DFT results

GaInS<sub>2</sub>Te (Cc, monoclinic) / vdW-DF-cx / mean atomic volume 27.3 Å^3/atom
Al<sub>2</sub>InN<sub>3</sub> (P3m1, trigonal), 4.5 GPa / SOGGA11 / mean atomic volume 11.7 Å^3/atom
zinc-blende CdS / PBEsol+D3(BJ) / mean atomic volume 24.2 Å^3/atom; vs experimental value: volume = 24.81 Å³/atom (diffraction)
ordered Mg<sub>0.5</sub>Cd<sub>0.5</sub>SiSb<sub>2</sub> (I-4, tetragonal) / PBEsol / mean atomic volume 29.8 Å^3/atom